Compound	Space group	Method	Result	experiment
CsSrPS$_4$	Pnma, No. 62	DFT (r2SCAN)	electronic permittivity by r2SCAN 3.83	-
ZnHf$_2$N$_3$	R3m, No. 160	DFT (r2SCAN)	volume 12 Å³/atom	-
ordered K$_{0.5}$Na$_{0.5}$N$_3$	P4/mcc, No. 124	DFT-PBEsol	net magnetic moment 0.0 μB/atom	-
TlLaMo2O8	I-4	DFT (r2SCAN)	formation energy -2.4 eV/atom	-
hexagonal antiperovskite NaBa$_3$N	-	DFT (r2SCAN)	plasma energy in r2SCAN 2.69 eV; phonon-limited resistivity at 77 K by Ziman's formula in r2SCAN 8.02 μΩ cm; rise of the phonon-limited resistivity with temperature at 300 K in r2SCAN 0.35 % per K; Drude lifetime of the electrons at 300 K 17.7 fs; ratio of the highest to the lowest resistivity by direction in r2SCAN 1.49; phonon-limited resistivity at 300 K along the best direction in r2SCAN 33.86 μΩ cm	-
NaNbSe$_2$	P6$_3$/mmc, No. 194	r2SCAN+rVV10	volume 20 Å³/atom	volume 20.10 Å³/atom (diffraction)
CsMgP	P4/nmm, No. 129	r2SCAN+rVV10	density-of-states mass of the electrons 0.56 mₑ; electron mass in the lightest direction 0.37 mₑ; electron mass in the heaviest direction 1.37 mₑ; electrons' distance to the next band at their edge 0.66 eV; density-of-states mass of the holes 3.06 mₑ; hole mass in the lightest direction 0.72 mₑ	-
Y$_2$ZnH$_2$	I4/mmm, No. 139	DFT-PBEsol	formation energy -0.6 eV/atom	-
Y$_3$MgN	Cmcm, No. 63	r2SCAN+rVV10	largest atomic moment 0.09 μB; magnetisation 0.08 T; size of the spin polarisation at Fermi level 16 %	-
ZnRe$_2$O$_8$ (zinc perrhenate)	P$\bar{3}$m1, No. 164	DFT (r2SCAN)	density 5.24 g/cm³; energy above competing phases -107 meV/atom; cohesive energy 5.32 eV/atom	ZnRe2O8 (phase not stated): density 5.46 g/cm³
Ca$_4$AsCl$_5$	R$\bar{3}$m, No. 166	r2SCAN with independent particles and HSE06's gap	electronic permittivity by independent particles 3.64; Abbe number 11.7; spread of the onset of absorption between polarisations 0.01 eV; limiting solar efficiency of a film 500 nm thick 3.3 %; absorption coefficient at 589 nm 0.00 per μm	-
diopside-type CaMgGe$_2$O$_6$	-	DFT (r2SCAN)	electronic permittivity by r2SCAN 3.20	-
Li$_2$In$_3$	I4$_1$/amd, No. 141	DFT (r2SCAN)	energy above competing phases 13 meV/atom; states at Fermi level 0.28 per eV per atom	-
Ba8Pd3	R-3	DFT (r2SCAN)	volume 46 Å³/atom	-
Nd3TaO7	Cmcm	DFT (r2SCAN)	volume 14 Å³/atom	Nd3TaO7 (C2221): volume 14.38 Å³/atom (298 K, diffraction)
ZrGeTe$_4$	Cmc2$_1$, No. 36	r2SCAN+rVV10	net magnetic moment 0.0 μB/atom	-